Computed values

1. HfFeCd4 in F-43m, cubic: GGA-PBEsol (remark: not the ground state) atomic volume 19.1 Å³/atom
2. In2Ga5As5Sb2 in R3m, rhombohedral, at 4 GPa: SevenNet-0 (machine-learned potential) atomic volume 25.3 Å³/atom
3. Ca3Y in Cmmm, orthorhombic, at 6 GPa: optB88-vdW calculated band gap 0.00 eV
4. vacancy-ordered double perovskite Rb2SeBr6: SCAN (remark: doubtful) hole conductivity effective mass (directional harmonic mean) 1.090 mₑ
5. RbAg2TlSe2 in C2/m, monoclinic: r²SCAN atomic volume 28.0 Å³/atom
6. VFe6Ir in P4/mmm, tetragonal: GGA-PBEsol (remark: doubtful) calculated band gap 0.00 eV
7. KNa2AsO4 in I-42m, tetragonal: rMS-RPBEl calculated lowest direct bandgap 4.153 eV
8. TaNb2VO10 in Cm, monoclinic: r²SCAN atomic volume 13.2 Å³/atom
9. V4Pt5Pd in P4/mmm, tetragonal: r²SCAN a 2.698 angstrom, c lattice constant 19.52 angstrom, mass per unit volume 15.03 g/cm^3, avg. NN distance r_NN 2.678 angstrom
10. InAlCl6 in C2: r2SCAN+D3(BJ) incompressibility 20 GPa
11. Mg3ZnHf4Co6 in Pm, monoclinic: vdW-DF2 heat of formation -0.21 eV/atom
12. BiSbTe3, sheet, +1% uniaxial strain along a shortest lattice vector: GGA-PBEsol ionization potential (IP) 5.15 eV
13. Pd4Au5 in C2/m: GGA-PBEsol (remark: doubtful: two programs disagree under PBEsol) atomic volume 16.1 Å³/atom
14. RbNiO6I in P312, trigonal: PBEsol+U atomic volume 15.0 Å³/atom
15. SeO2 (selenium dioxide) in P2_12_12_1, orthorhombic, at 3 GPa: rev-vdW-DF2 atomic volume 13.1 Å³/atom; vs measured: SeO2 (P42/mbc) at ambient pressure: volume = 14.75 Å³/atom (286 K, diffraction)
16. SrMg6Al2 in P4/mmm, +1.5% biaxial strain in the (001) plane, other dimensions held: GGA-PBEsol energy relative to the unstrained structure 2.843 meV atom⁻¹, mean biaxial stress (tension positive) 1.244 GPa
17. In2FeCo9N3 in P-3m1, trigonal: PBEsol+DMFT largest persistent d-electron local moment in the paramagnet 2.934 μ_B, largest equal-time local magnetic moment of any d shell 3.047 μ_B
18. Ni3Ag2Cu2 in I4mm, tetragonal: SevenNet-l3i5 (machine-learned potential) heat of formation 0.13 eV/atom
19. Li3CoC4 in Immm: GGA-PBEsol heat of formation 0.19 eV/atom
20. Y4CuAg2In in R-3m, rhombohedral: r²SCAN density of states N(E) averaged over approximately E_F ± 0.2 eV 0.678 states/eV per atom
21. MgAgAlSe3 in Cm, monoclinic: r²SCAN atomic volume 25.2 Å³/atom
22. CeAuGe in P63mc, -0.8% biaxial strain in the (11-20) plane: r²SCAN (remark: doubtful: the average over energy may be far from the value at the Fermi level itself, and can even change the other way) density of states N(E) averaged over approximately E_F ± 0.2 eV 2.706 states/eV per atom
23. Ga2Si2Se7 in C2/m, monoclinic: evGW0@r2SCAN calculated band gap 0.85 eV
24. Li2TlAsS4 in I-42m, tetragonal, +1.5% biaxial strain in the (100) plane: r²SCAN atomic volume 23.0 Å³/atom